BaIrF6 [R-3]
functional: hybrid DFT (HSE06)
calculated minimum direct band gap: 2.18 eV
ρ: 6.14 g/cm³
decomposition energy ΔE_d (compound minus competing phases): -99 meV atom⁻¹

NiW4S8 [R3m]
functional: hybrid DFT (HSE06)
calculated minimum direct band gap: 1.91 eV
calculated SOC-corrected band gap: 0.71 eV

TlCuF3 [I4/mcm]
functional: hybrid DFT (HSE06)
calculated minimum direct band gap: 3.75 eV

Zn2Au3TaO6 [C2/m]
functional: hybrid DFT (HSE06)
calculated minimum direct band gap: 1.94 eV
calculated SOC-corrected band gap: 1.73 eV

NaBeSi3P5 [C2/c]
functional: hybrid DFT (HSE06)
calculated minimum direct band gap: 1.45 eV

Cu2ZnSnO4 [P2/c]
functional: hybrid DFT (HSE06)
calculated minimum direct band gap: 1.95 eV
calculated SOC-corrected band gap: 1.77 eV
ρ: 6.22 g/cm³
decomposition energy ΔE_d (compound minus competing phases): 20 meV atom⁻¹

calcite-type AlBO3
functional: hybrid DFT (HSE06)
calculated minimum direct band gap: 8.08 eV

LiMnScWO6 [R3]
functional: DFT (r2SCAN)
calculated minimum direct band gap: 1.79 eV

TlNbO3 [Amm2]
functional: hybrid DFT (HSE06)
calculated minimum direct band gap: 2.71 eV

TlSrVO5 [C2/c]
functional: hybrid DFT (HSE06)
calculated minimum direct band gap: 3.47 eV

ScGaS3 [C2/c]
functional: hybrid DFT (HSE06)
calculated minimum direct band gap: 2.31 eV
calculated SOC-corrected band gap: 2.13 eV

NdCdAsO [R-3m]
functional: hybrid DFT (HSE06)
remark: 4f levels left out
calculated minimum direct band gap: 1.50 eV
calculated SOC-corrected band gap: 1.29 eV

NaBiTiO4 [P2_1/c]
functional: r2SCANh
calculated minimum direct band gap: 4.16 eV
ρ: 6.16 g/cm³
decomposition energy ΔE_d (compound minus competing phases): 17 meV atom⁻¹

Be11RhSe12 [C2]
functional: r2SCANh
calculated minimum direct band gap: 0.53 eV
ρ: 4.38 g/cm³
decomposition energy ΔE_d (compound minus competing phases): 358 meV atom⁻¹

Rb2CuTaTe2Se2 [C2/c]
functional: hybrid DFT (HSE06)
calculated minimum direct band gap: 2.53 eV

KNbO2 [P6_3/mmc]
functional: hybrid DFT (HSE06)
calculated minimum direct band gap: 2.27 eV
calculated SOC-corrected band gap: 1.83 eV

Ca6GeO8 [Fm-3m]
functional: hybrid DFT (HSE06)
calculated minimum direct band gap: 4.38 eV

Zn5AlV5O17(CO4) [P1]
functional: r2SCANh
calculated minimum direct band gap: 2.58 eV
ρ: 4.24 g/cm³
decomposition energy ΔE_d (compound minus competing phases): 89 meV atom⁻¹

In4SnSe2S6 [Cm]
functional: hybrid DFT (HSE06)
calculated minimum direct band gap: 0.84 eV

Hf2TiO6 [P4_2/mnm]
functional: hybrid DFT (HSE06)
calculated minimum direct band gap: 4.36 eV

BiGaS3 [P-3m1]
functional: hybrid DFT (HSE06)
calculated minimum direct band gap: 1.01 eV

ordered In0.5Ga0.5N [P-4m2]
functional: hybrid DFT (HSE06)
calculated minimum direct band gap: 1.37 eV
calculated SOC-corrected band gap: 1.36 eV
lab value: In0.5Ga0.5N (alloy, wurtzite, P63mc): band gap = 1.75 eV (film, 295 K, optical absorption)

BaNb2MoO6 [Cmcm]
functional: DFT (r2SCAN)
calculated minimum direct band gap: 1.45 eV

CdPa2O6 [P-31m]
functional: hybrid DFT (HSE06)
calculated minimum direct band gap: 4.85 eV
calculated SOC-corrected band gap: 4.33 eV
ρ: 8.07 g/cm³
decomposition energy ΔE_d (compound minus competing phases): 163 meV atom⁻¹